First-principles data

Formula	Symmetry	Functional	Result	lab value
antimony selenide	#12	r2SCAN+rVV10 with HSE06 band edges	p-type limit of EF − EV -0.14 eV; n-type Fermi-level limit below the conduction band edge 0.17 eV	-
barium triselenide	#113	r2SCAN+rVV10	volume per atom 28.2 Å³/atom	volume 28.15 Å³/atom (diffraction)